Computed values

crystal, space group, case, method, volume [Å³ per atom], measured
In4Ga2Sb3As3, "Cm, no. 8", -, DFT-PBE, 30.8, -
Hf5Ga3, P63/mcm, -1.2% biaxial strain in the (0001) plane, DFT-r2SCAN, 19.1, unstrained Hf5Ga3 (P63/mcm): volume = 19.48 Å³/atom (diffraction)
YScGaN3, "Cm, no. 8", -, PET-MAD-S 1.6+D3(BJ) (machine-learned potential), 11.8, -
rock salt SnTe, -, +1% biaxial strain parallel to (110), DFT-PBEsol, 31.3, unstrained SnTe (Fm-3m): volume = 31.11 Å³/atom (diffraction)
BN, F-43m, -, PET-MAD-S 1.6 (machine-learned potential), 5.9, volume = 5.91 Å³/atom (diffraction)
TaNbN2, "P-3m1, no. 164", -, DFT-PBEsol, 10.4, -
In2NP, "P-6m2, no. 187", -, rev-vdW-DF2, 24.9, -
In2PAs, "P-4m2, no. 115", +2% biaxial strain parallel to (001), GFN1-xTB (tight binding), 27.6, -
Bi2Te3, "R-3m, no. 166", -, PBE+D3(BJ), 33.4, volume = 33.95 Å³/atom (diffraction)
ZrV2N3, "I4/mmm, no. 139", -, DFT-PBEsol, 9.8, -
Sb2SSeTe, "R3m, no. 160", -0.75% biaxial strain parallel to (0001), PBE+D3, 27.9, -
HgBr2, "P4_2/nmc, no. 137", -, r2SCAN+D3(BJ), 33.0, HgBr2 (Cmc21): volume = 32.73 Å³/atom (diffraction)